HSE06 run on BiTe in P-3m1 (remark: doubtful: the step to a band edge, which was taken from another method's bands, may not hold here) finished: computed band gap = 0.00 eV
PET-OMat-S+D3(BJ) (machine-learned potential) run on WS2 in P63/mmc, +1.2% biaxial strain in the (0001) plane finished: volume = 18.0 Å³ per atom; vs measured: unstrained WS2 (P63/mmc): volume 17.68 Å³/atom (diffraction)
PBEsol run on titanium tribromide, 2D sheet finished: largest spin moment on one atom = 0.740 μB
RPBE+D3 run on Ge₃C in P3m1, no. 156 finished: density of states within about 0.2 eV of the Fermi level = 0.087 states/eV per atom
PBEsol run on MgCd₄S₅ in I-4, no. 82 finished: computed smallest direct gap = 1.438 eV
WC run on Sc₂BN₃ in I4/mmm, no. 139 finished: density of states within about 0.2 eV of the Fermi level = 0.045 states/eV per atom
r2SCAN run on Ta2Nb3N5 in C2/m, at 8 GPa finished: longest distance from N to its first shell of neighbours = 2.247 Å, change in volume = -2.337 %
PBE run on Cu₃Sn in Pmmn, no. 59 finished: lattice constant a = 4.333 Å, lattice constant b = 5.544 Å, lattice constant c = 4.878 Å, density = 8.765 g/cm³, mean distance to the nearest neighbour = 2.640 Å; vs measured: a = 4.32, b = 5.49, c = 4.74 Å (diffraction, on the paper's own axes), density 8.9 g/cm³ (orthorhombic Cu3Ti type)
PBE+D3 run on Sn₃GeSe₈ in P2/m, no. 10 finished: volume = 26.0 Å³ per atom
PBE+U run on Pb₂CoAs₂O₈ in C2/m, no. 12 finished: largest spin moment on one atom = 2.700 μB
rev-vdW-DF2 run on Si₅C₃Ge₂ in Cm, no. 8 finished: computed band gap = 0.00 eV
r2SCAN run on ZrMo₅N₆ in C2/m, no. 12, +1.6% isotropic strain within the (001) plane finished: density of states within about 0.4 eV of the Fermi level = 0.386 states/eV per atom, energy relative to the unstrained cell = 9.414 meV/atom, mean in-plane stress, positive in tension = 9.086 GPa
PBEsol run on VCoSi in Pnma, no. 62, +1.5% isotropic strain within the (001) plane finished: volume = 11.9 Å³ per atom; vs measured: unstrained VCoSi (Pnma): volume 12.23 Å³/atom (293 K, diffraction)
PBEsol run on SnSiO₄ in C2/m, no. 12 finished: density = 5.856 g/cm³, mean distance to the nearest neighbour = 1.856 Å, lattice constant a = 8.875 Å, lattice constant b = 5.921 Å, lattice constant c = 9.102 Å, β of the conventional cell = 91.30 °
rev-vdW-DF2 run on SnGeSe₂ in Pmn2₁, no. 31, -0.8% isotropic strain within the (010) plane finished: longest distance from Ge to its first shell of neighbours = 2.631 Å, strain normal to the (010) plane = 0.362 %
LDA+U run on PZT 50/50 in Amm2, no. 38 finished: hole mass (harmonic mean over directions) = 0.539 m_e